Within r²SCANh, CuGeAsS (No. 160) is found to have a calculated minimum vertical gap between the valence and conduction bands of 0.30 eV, a calculated density of 5.05 g/cm^3 and a decomposition energy (negative if stable) of -30 meV/atom. Ag4CdGe2S7 (Cc) was studied in r²SCAN, where its calculated minimum vertical gap between the valence and conduction bands equals 1.23 eV. Within HSE06, BiAsTeSe₂ (No. 160) is found to have a calculated minimum vertical gap between the valence and conduction bands of 0.69 eV. Within r²SCAN+U+rVV10, Li₇W₅O₁₆ (No. 1) is found to have a calculated minimum vertical gap between the valence and conduction bands of 1.67 eV. SrCoP₂O₇ (No. 14) was studied in r²SCAN+U, where its calculated minimum vertical gap between the valence and conduction bands equals 3.81 eV. Within HSE06+D3, CH₅PO₃N₂ (No. 2) is found to have a calculated minimum vertical gap between the valence and conduction bands of 5.93 eV, a calculated density of 1.88 g/cm^3 and a decomposition energy (negative if stable) of 102 meV/atom. Within HSE06, BiSbTe₃ (No. 160) is found to have a calculated minimum vertical gap between the valence and conduction bands of 0.48 eV. Rb₂Mg₂S₃ (No. 12) was studied in r²SCAN, where its calculated minimum vertical gap between the valence and conduction bands equals 2.91 eV. Within HSE06, ordered SnSe₀.₅S₀.₅ (No. 26) is found to have a calculated minimum vertical gap between the valence and conduction bands of 1.20 eV and a calculated E_gap with SO coupling of 0.84 eV. Within HSE06, ordered In₀.₂₅Ga₀.₇₅N (No. 215) is found to have a calculated minimum vertical gap between the valence and conduction bands of 2.16 eV, a calculated density of 6.40 g/cm^3 and a decomposition energy (negative if stable) of 74 meV/atom. In the lab, In0.25Ga0.75N (alloy, wurtzite, P63mc) shows a band gap of 2.71 eV (film, spectroscopic ellipsometry). Within r²SCAN0, Bi₁₁GaF₃₆ (No. 5) (spin-unpolarized) is found to have a calculated minimum vertical gap between the valence and conduction bands of 7.42 eV and a calculated density of 8.26 g/cm^3. Within HSE06, CsNaS (P4/nmm) is found to have a calculated minimum vertical gap between the valence and conduction bands of 3.60 eV and a calculated E_gap with SO coupling of 3.45 eV. Within HSE06, PbDy₂Te₄ (No. 62) (remark: 4f levels left out) is found to have a calculated minimum vertical gap between the valence and conduction bands of 1.68 eV and a calculated E_gap with SO coupling of 1.20 eV. ZnIn₂TeS₃ (No. 10) was studied in HSE06, where its calculated minimum vertical gap between the valence and conduction bands equals 1.65 eV. ZnGa₂GeN₄ (No. 121) was studied in HSE06, where its calculated minimum vertical gap between the valence and conduction bands equals 3.00 eV, its calculated density equals 6.10 g/cm^3 and its decomposition energy (negative if stable) equals 9 meV/atom. When ZnGa2GeN4 (alloy, P63mc) is measured, the band gap is 3.02 eV. Within HSE06, KGe₃As₃ (No. 62) is found to have a calculated minimum vertical gap between the valence and conduction bands of 1.60 eV and a calculated E_gap with SO coupling of 1.53 eV. Within HSE06+D3, Ag₂ZnGeTe₄ (No. 82) is found to have a calculated minimum vertical gap between the valence and conduction bands of 1.05 eV, a calculated density of 6.17 g/cm^3 and a decomposition energy (negative if stable) of 20 meV/atom. anatase TiO₂ (No. 141) was studied in HSE06, where its calculated minimum vertical gap between the valence and conduction bands equals 4.03 eV, its calculated density equals 3.91 g/cm^3 and its decomposition energy (negative if stable) equals -160 meV/atom. Measurements on it find a smallest direct gap of 3.5 eV (anatase) and a density of 3.79 g/cm³ (anatase, single crystal). Ni₂HTeO₆ (No. 1) was studied in HSE06, where its calculated minimum vertical gap between the valence and conduction bands equals 2.30 eV. Mg3Hg2Te5 (I-4m2) was studied in HSE06, where its calculated minimum vertical gap between the valence and conduction bands equals 1.45 eV. Within HSE06, K3SbS4 (I-43m) is found to have a calculated minimum vertical gap between the valence and conduction bands of 3.50 eV and a calculated E_gap with SO coupling of 3.35 eV. CuIn3Sb2Te2 (C2) was studied in HSE06, where its calculated minimum vertical gap between the valence and conduction bands equals 0.57 eV and its calculated E_gap with SO coupling equals 0.40 eV. Within HSE06, As₂O₅ (No. 92) is found to have a calculated minimum vertical gap between the valence and conduction bands of 3.66 eV and a calculated E_gap with SO coupling of 3.66 eV. Within HSE06, KAl(SO₄)₂ (No. 164) is found to have a calculated minimum vertical gap between the valence and conduction bands of 7.85 eV. Bi₂O₂(SeO₄) (No. 15) was studied in HSE06, where its calculated minimum vertical gap between the valence and conduction bands equals 4.03 eV, its calculated E_gap with SO coupling equals 3.36 eV, its calculated density equals 7.59 g/cm^3 and its decomposition energy (negative if stable) equals 15 meV/atom. Within HSE06, HgZnS2 (R3m) is found to have a calculated minimum vertical gap between the valence and conduction bands of 1.39 eV and a calculated E_gap with SO coupling of 1.38 eV. Within HSE06, ZnTiF₆ (No. 148) is found to have a calculated minimum vertical gap between the valence and conduction bands of 6.58 eV. CaCdO₂ (No. 123) was studied in HSE06, where its calculated minimum vertical gap between the valence and conduction bands equals 2.86 eV and its calculated E_gap with SO coupling equals 1.82 eV. When Cd0.5Ca0.5O (alloy, Fm-3m) is measured, the optical gap is 2.83 eV. Pb₅S₂Br₆ (No. 12) was studied in HSE06, where its calculated minimum vertical gap between the valence and conduction bands equals 2.56 eV. Within HSE06, AgZn₂GaS₄ (No. 121) is found to have a calculated minimum vertical gap between the valence and conduction bands of 2.65 eV, a calculated E_gap with SO coupling of 2.65 eV, a calculated density of 4.35 g/cm^3 and a decomposition energy (negative if stable) of 8 meV/atom. tetradymite-type Sb₂Te₂Se (No. 166) was studied in r²SCAN+rVV10, where its calculated minimum vertical gap between the valence and conduction bands equals 0.18 eV. Measurements on it find a band gap of 0.34 eV (296 K, optical transmission). TmAgMo2O8 (P2/c) was studied in r²SCAN (remark: 4f levels left out), where its calculated minimum vertical gap between the valence and conduction bands equals 1.89 eV and its calculated E_gap with SO coupling equals 1.73 eV.